| Compound | Space group | Functional | Volume [A^3/atom] | expt. |
|---|---|---|---|---|
| cubic SrCu3Cr4O12 | Im-3 | r2SCAN+U | 9.7 | - |
| NaLaCl4 | C2/c | r2SCAN+rVV10 | 25.9 | - |
| monoclinic La5Pt | Cm | r2SCAN meta-GGA | 35.1 | - |
| LaP5 | P21/m | r2SCAN meta-GGA | 22.1 | - |
| K2Os(OH)6 | P-1 | r2SCAN meta-GGA | 10.0 | - |
| cubic HfZrZn4 | F-43m | r2SCAN meta-GGA | 16.4 | - |
| SrMnTaO5 | C2/c | r2SCAN+U | 13.5 | - |
| monoclinic Pb2MgSnCl8 | P2/m | r2SCAN+rVV10 | 28.4 | - |
| cubic Co3Te4 | Fd-3m | r2SCAN meta-GGA | 21.9 | - |
| orthorhombic CaGaAl2 | Pnma | r2SCAN meta-GGA | 21.8 | - |
| monoclinic Cr(NH3)2F3 | C2/m | r2SCAN+U+rVV10 | 8.1 | - |
| TiAu2Zn2 | Cmcm | r2SCAN meta-GGA | 15.8 | - |
| orthorhombic NiRuRh2 | Pmmm | r2SCAN meta-GGA | 12.9 | - |
| Sr2OsO5(OH) | P1 | r2SCAN meta-GGA | 13.3 | - |
| K2MnCl5 | I4mm | r2SCAN+U+rVV10 | 27.9 | - |
| tetragonal La4YS4 | I4/m | r2SCAN+rVV10 | 26.6 | - |
| monoclinic AgZnAl2 | C2/m | r2SCAN meta-GGA | 15.9 | - |
| NiAuIn | Imma | r2SCAN meta-GGA | 18.3 | - |
| monoclinic YGeF7 | P21/c | r2SCAN meta-GGA | 13.0 | - |
| Ba3Ni | Cmcm | r2SCAN+rVV10 | 43.1 | - |
| tetragonal Zr5TaSb2 | I4/mcm | r2SCAN meta-GGA | 22.3 | - |
| BaPdIrO6 | P312 | r2SCAN meta-GGA | 15.2 | - |
| orthorhombic SnNb2F11 | Ibam | r2SCAN meta-GGA | 15.3 | - |
| rhombohedral Mn23B3C3 | R3m | r2SCAN meta-GGA | 10.8 | - |
| monoclinic Sr(BF4)2 | C2/m | r2SCAN meta-GGA | 11.4 | Sr(BF4)2 (Pbca): volume = 11.90 Å³/atom (200 K, diffraction) |
| tetragonal Sc3Pt4Al | P4/mmm | r2SCAN meta-GGA | 16.9 | - |
| tetragonal YRhCuGe2 | I-4m2 | r2SCAN meta-GGA | 17.2 | - |
| monoclinic La4Cu2In5 | P2/m | r2SCAN meta-GGA | 27.2 | - |
| tetragonal V2MnNi9 | P4/mmm | r2SCAN meta-GGA | 11.0 | - |
| La2Pd3Zn2 | C2/m | r2SCAN meta-GGA | 20.6 | - |
| CdZnS2 | R3m | r2SCAN meta-GGA | 22.4 | - |
| Cs5IrO6 | C2/m | r2SCAN meta-GGA | 22.0 | - |